Computed values

[r²SCAN] Hf3Rh4Ge4 (Immm): calculated density = 11.50 g cm⁻³, cohesive energy per atom = 5.94 eV atom⁻¹, Fermi-level density of states = 0.457 per eV per atom
[PBE] chromium selenide bromide (P3m1): formation energy = -0.7 eV atom⁻¹
[r2SCAN+U] manganese fluorosilicate (R-3): calculated density = 3.42 g cm⁻³, signed distance to the hull of all other phases (positive above) = -54 meV/atom
[r2SCAN+U+rVV10] Ag2MnCl4 (Fd-3m): formation energy = -1.0 eV atom⁻¹
[r²SCAN] K5CuSb2 (P63/mmc): formation energy = -0.5 eV atom⁻¹
[HSE06] IrTeI (P63mc): calculated Eg = 1.5 eV
[r2SCAN+U] MgNiF5 (C2/c): magnetic moment per atom = 0.0 Bohr magnetons per atom
[PBE] LiPdHg2Bi2 (P4222): formation energy = -0.2 eV atom⁻¹
[r2SCAN+U] LuCrVO7 (R3): average volume per atom = 20 Å3/atom
[HSE06] HgAuTeCl (P21/m): calculated direct gap Eg^dir = 1.17 eV
[r2SCAN+U fit to orders] MnFeSiO4 (Cmc21), transition: Curie: mean-field Curie temperature from energy mapping = 89 K, Weiss temperature θ from a fit to spin-configuration energies = -41 K
[r2SCAN+rVV10] CsPdBr3 (Pm-3m): calculated density = 5.56 g cm⁻³, cohesive energy per atom = 3.05 eV atom⁻¹, Fermi-level density of states = 0.238 per eV per atom
[r2SCAN+U] FeV2SbO8 (Cmmm): calculated density = 5.41 g cm⁻³
[HSE06] Cs2PdH4 (P42/mnm): calculated direct gap Eg^dir = 4.22 eV
[HSE06] LiCaP7 (P213): calculated direct gap Eg^dir = 3.37 eV, calculated density = 2.02 g cm⁻³
[r²SCAN] GdPdCd (P-62m): magnetic moment per atom = 2.5 Bohr magnetons per atom [experimental value: saturation moment per atom = 2.433 μB (4.2 K, magnetization at 5 T)]